Calculations on Mg3WN4 (space group Pmn21, No. 31) (temperature: 300, mass of: W, mass: 28.0) with Boltzmann equation in r²SCAN, with W's mass set to 28 yield a share of the lattice thermal conductivity that is tunnelling between modes at 300 K by the Boltzmann equation in r2SCAN, with one element's mass changed of 0.73 %, a share of the heat-carrying phonons' scattering that is by four-phonon collisions at 300 K by the Boltzmann equation in r2SCAN, with one element's mass changed of 2.8 %, a free path beyond which half of the heat is carried at 300 K by the Boltzmann equation in r2SCAN, with one element's mass changed of 134.0 nm, a lattice thermal conductivity along a at 300 K by the Boltzmann equation in r2SCAN, with one element's mass changed of 44.95 W/(m K), a lattice thermal conductivity along b at 300 K by the Boltzmann equation in r2SCAN, with one element's mass changed of 40.16 W/(m K) and a lattice thermal conductivity along c at 300 K by the Boltzmann equation in r2SCAN, with one element's mass changed of 47.82 W/(m K). As measured, HfO2 (P21/c) has a volume of 11.53 Å³/atom (diffraction). With r2SCAN, we obtain for orthorhombic-II HfO2 a volume of 10 Å³ per atom. With r2SCAN, we obtain for Tb7Se8 (space group Fm-3m, No. 225) a volume of 25 Å³ per atom. Calculations on kesterite Cu2ZnSiTe4 with a fit to the RPA's screening (on r²SCAN's bands) yield an inverse range of the screening of 1.19 Å⁻¹.